Computed values

| crystal | symmetry | case | functional | remark | result | lab value |
|---|---|---|---|---|---|---|
| orthorhombic ScRh6Ga5 | Cmmm, #65 | (010) surface, 6.4 Å film | r²SCAN | - | D(E) averaged from about 0.2 eV below to about 0.2 eV above E_F 0.508 states/eV per atom | - |
| monoclinic CdGePAs | Cc, #9 | (010) surface, 12.4 Å film | r²SCAN | - | calculated smallest direct gap 1.233 eV | - |
| monoclinic Hf3PTe3 | P21/m, #11 | iodine atom occupying a tellurium lattice site (4-fold site), 1 in 12 | r²SCAN | - | D(E) averaged from about 0.4 eV below to about 0.4 eV above E_F 0.353 states/eV per atom | - |
| PuH3 | P-3m1 | Sc substituting for Pu, 1 in 12 | PBEsol+SOC | - | D(E) averaged from about 0.4 eV below to about 0.4 eV above E_F 0.949 states/eV per atom; total magnetic moment per cell 4.576 μ_B; maximum spin magnetic moment on a single atom 4.383 μ_B; magnitude of the largest atomic orbital magnetic moment 2.569 μ_B | - |
| CuCNS | P63mc | - | MN12-SX | - | calculated largest energy gap near the Fermi level 3.205 eV; calculated HOMO-LUMO energy gap ΔE_HL 3.205 eV | band gap = 3.6 eV |
| monoclinic BiSbSTe2 | Cm, #8 | - | PET-OMAD-S+D3(BJ) (machine-learned potential) | - | ΔH_f -0.23 eV per atom | - |
| monoclinic NaRuPb2O6 | P21/c, #14 | (001) surface, 16.1 Å film | HSE | - | net magnetization 0.13 Bohr magnetons per atom | - |
| Ba2CN2BrI | Cm | - | mTASK | - | calculated largest energy gap near the Fermi level 6.040 eV; calculated HOMO-LUMO energy gap ΔE_HL 6.040 eV | - |
| tetragonal Mn2Pd3 | I4/mmm, #139 | (001) surface, 15.5 Å film | PBEsol+SOC | not the ground state | D(E) averaged from about 0.2 eV below to about 0.2 eV above E_F 0.511 states/eV per atom; maximum spin magnetic moment on a single atom 3.901 μ_B; magnitude of the largest atomic orbital magnetic moment 0.028 μ_B | - |
| ThCr2Si2-type HoFe2Si2 | I4/mmm | - | GGA-PBEsol | doubtful | D(E) averaged from about 0.2 eV below to about 0.2 eV above E_F 1.621 states/eV per atom | - |
| tetragonal CoPtNiAl3 | P4/mmm, #123 | silver atom occupying a platinum lattice site, 1 in 8 | r²SCAN | - | D(E) averaged from about 0.4 eV below to about 0.4 eV above E_F 0.416 states/eV per atom | - |
| famatinite-type Cu3AsSe4 | - | bismuth atom occupying an arsenic lattice site, 1 in 4 | HISS | - | D(E) averaged from about 0.4 eV below to about 0.4 eV above E_F 0.036 states/eV per atom | - |
| trigonal Ca4Mg3H14 | P31m, #157 | neutral magnesium-on-calcium antisite (site 2 of 2), 63-atom cell, from the pure elements | GGA-PBEsol | - | ΔE_f 1.63 eV | - |
| trigonal BaBePH | P3m1, #156 | - | SCAN+rVV10 | - | volume per atom 17.2 Å³/atom | - |
| trigonal CdTiTeO6 | P312, #149 | - | MACE-MPA-0+D3(BJ) (machine-learned potential) | - | ΔH_f -1.95 eV per atom | - |
| Hf4ZrS10 | P-3m1 | Ta substituting for Hf (site 2 of 2), 1 in 12 | HSE06+D3(BJ) | - | calculated largest energy gap near the Fermi level 1.122 eV; calculated HOMO-LUMO energy gap ΔE_HL 0.000 eV | - |